platinum disulfide (PtS2) (space group P-3m1, No. 164), biaxial ε_∥ = +1%, (0001) plane | r²SCAN+rVV10 (remark: doubtful: it relaxed to a cell whose proportions differ from the given one's by over 8%) | volume: 18.7 Å³/atom; vs lab value: unstrained PtS2 (P-3m1): volume 18.26 Å³/atom (diffraction)